Computed values

CoPbS$_2$ (P4/nmm, No. 129) (ferromagnetic configuration) was studied in AM05 (remark: doubtful), where its net magnetic moment equals 0.00 μB/atom.

WCrN$_2$ (Cm, No. 8) ((001) in-plane biaxial strain of -1.5%) was studied in PBEsol, where its net magnetic moment equals 0.00 μB/atom.

Within WC, Pt$_4$Ni$_3$Co (I4/mmm, No. 139) is found to have a net magnetic moment of 0.68 μB/atom.

Co$_3$C (tricobalt carbide) (R$\bar{3}$c, No. 167) was studied in r2SCAN, where its net magnetic moment equals 0.96 μB/atom.

Within mBEEF, InCo$_4$Sc$_5$ (P4/mmm, No. 123) (remark: doubtful) is found to have a net magnetic moment of 0.16 μB/atom.

Within HSE06, Sn$_2$NiMgO$_6$ (R3, No. 146) (magnetic moments reversed on every other (10$\bar{1}$1) plane) is found to have a net magnetic moment of 0.00 μB/atom.

ordered CrGaSe$_{0.5}$S$_{2.5}$ (Cm, No. 8) (ferromagnetic configuration) was studied in LDA+U, where its net magnetic moment equals 0.60 μB/atom.

FeMn6Pd (Pmm2) was studied in r2SCAN (remark: doubtful), where its net magnetic moment equals 1.11 μB/atom.

Within HSE06, Ru$_2$MnAs (P4/mmm, No. 123) (uud state) is found to have a net magnetic moment of 0.30 μB/atom.

Within HSE06, FeNaAs$_2$O$_6$ (R3, No. 146) (remark: not the ground state) is found to have a net magnetic moment of 0.50 μB/atom.

MnBeTe$_2$ (I$\bar{4}$2d, No. 122) was studied in HSE06 (remark: not the ground state), where its net magnetic moment equals 1.25 μB/atom.

Within GAM, CoFeY (Imma, No. 74) is found to have a net magnetic moment of 1.08 μB/atom.

CrO (chromium(II) oxide) (P4$_2$/mmc, No. 131) (-2.4% biaxial strain in (001), no Poisson relaxation) was studied in PBEsol, where its net magnetic moment equals 0.00 μB/atom.

Within r2SCAN, AuMo$_2$Se$_4$ (Fd$\bar{3}$m, No. 227) (at the lattice parameters of Cr$_2$AuSe$_4$) is found to have a net magnetic moment of 0.71 μB/atom.

Within PBEsol, cubic VBaO$_3$ (uniaxially strained by +3% along [111]) (remark: doubtful) is found to have a net magnetic moment of 0.06 μB/atom.

MoMn2Al5 (I4/mmm) was studied in v2-sregTM, where its net magnetic moment equals 0.53 μB/atom.

Ni$_4$BaO$_7$ (P6$_3$/m, No. 176) was studied in r2SCAN, where its net magnetic moment equals 0.33 μB/atom.

AlFe$_7$ (I4/mmm, No. 139) ((001) in-plane biaxial strain of +1.2%) was studied in PBEsol, where its net magnetic moment equals 1.79 μB/atom.

CoIr$_4$Hf$_5$ (P4/mmm, No. 123) was studied in HSE06 (remark: not the ground state), where its net magnetic moment equals 0.18 μB/atom.

Within rev-vdW-DF2, PdCr$_2$Te$_6$ (P$\bar{3}$1m, No. 162) (uniaxially strained by -0.5% along [11$\bar{2}$0]) is found to have a net magnetic moment of 0.56 μB/atom.

GaMnCuS$_3$ (P1, No. 1) (spin spiral, turn angle 90°) was studied in HSE06, where its net magnetic moment equals 0.00 μB/atom.

Within r2SCAN, La2Mn3ZnGe4 (P-4m2) is found to have a net magnetic moment of 1.04 μB/atom.

Within PBEsol, CrFe3Te4 (P-43m) (-3% biaxial strain in the (001) plane) is found to have a net magnetic moment of 0.86 μB/atom.

L12 Pt$_3$Cr ((110) in-plane biaxial strain of -1.5%) was studied in BEEF-vdW, where its net magnetic moment equals 0.69 μB/atom. Measurements on Pt3Cr (Pm-3m) find a net moment of 0.63 μB/atom (from the magnetisation, on an annealed alloy).